Computed values

Pb₃Mg₃SSe₅ (P3m1), under +4.5% shear between [0001] and [1-100] / DFT-HSE06 / mean nearest-neighbour distance: 2.774 Å / minimum distance from Pb to its nearest neighbors: 2.921 Å / longest Pb bond length in the first coordination shell: 3.092 Å
Sn₄CSi₃ (Amm2) / DFT-r2SCAN / E_f: 0.4 eV atom⁻¹
Zr₄AuIn₃ (P4/mmm) / DFT-PBEsol / mean atomic volume: 21 Å3/atom
CaIrPb₂ (Cmcm) / DFT-r2SCAN / longest Ir bond length in the first coordination shell: 3.261 Å
Ge₇C (P-43m), under biaxial strain of -1.6% in the (111) plane / DFT-PBEsol / mean atomic volume: 19 Å3/atom
In₂CS (I-42d) / DFT (LDA) / calculated E_g (direct): 0.839 eV
TiMnPtAl (F-43m) / DFT-r2SCAN / mean atomic volume: 14 Å3/atom
Zr₈Co₄SnSb₃ (Cm) / DFT-r2SCAN / mean atomic volume: 20 Å3/atom
NiIr₂Ge₂ (P4/mbm), at 5 gigapascals / DFT-PBEsol / mean atomic volume: 14 Å3/atom
Zn₂InAs₂ (I4/mmm) / DFT-HSE06 (remark: without LO-TO splitting) / ω_max(Γ): 183 cm^-1
Sr₃WS₆ (C2/m) / SevenNet-0 (machine-learned potential) / E_f: -1.3 eV atom⁻¹
Ni2In-type MnNiSi, at 1.5 gigapascals / DFT (LDA) / mean density of states in a window of roughly ±0.2 eV centred on E_F: 0.822 states/eV per atom / spin polarization around the Fermi energy: -29.03 % / largest atomic spin magnetic moment: 1.749 μB / E_MCA (positive: easy axis, negative: easy plane): 0.029 meV/atom / E_MCA/V (easy axis positive): 0.440 MJ/m³ / orbital moment m_orb of the most strongly magnetic element: 0.023 μB
Ag7Cu (Fm-3m) / DFT (LDA) / mean density of states in a window of roughly ±0.2 eV centred on E_F: 0.275 states/eV per atom
CdSnAs2 (Pmn21) / MS-PBEl (remark: doubtful: it includes the strain energy of another functional's geometry) / E − E(I-42d ordering): 44.55 meV/atom
Hf4ZnIn3 (I4/mmm) / DFT-r2SCAN / E_f: -0.2 eV atom⁻¹
IrNiCoCu (P3m1) / SevenNet-l3i5 (machine-learned potential) / E_f: 0.1 eV atom⁻¹
Ge₃Bi₂Te₆ (R3m), at 6 gigapascals / r²SCAN+rVV10 / volume strain ε_V: -11.82 %
RuCu₄Ni₄ (I4/mmm) / DFT-HSE06 / E_f: 0.1 eV atom⁻¹
CuSnGeO₅ (C2/c) / DFT-PBEsol / E_f: -1.3 eV atom⁻¹
Ti₂Se (P6₃/mmc) / PET-MAD-S 1.6 (machine-learned potential) / E_f: -0.9 eV atom⁻¹
wurtzstannite copper cadmium germanium sulfide / GLLB-SC / CBM effective mass: 0.17 m_0
LiTaO₂ (R3m) / DFT (LDA) / calculated E_g: 1.9 eV
Sc₂S₂Te (Immm) / DFT-PBEsol / calculated E_g: 0.5 eV
GdTiO₃ (P6₃/mmc) / PBEsol+SOC / net magnetic moment μ: 1.3 Bohr magnetons per atom [expt.: GdTiO3 (Pnma): net moment 1.2 μB/atom (by magnetometry, on a single crystal)]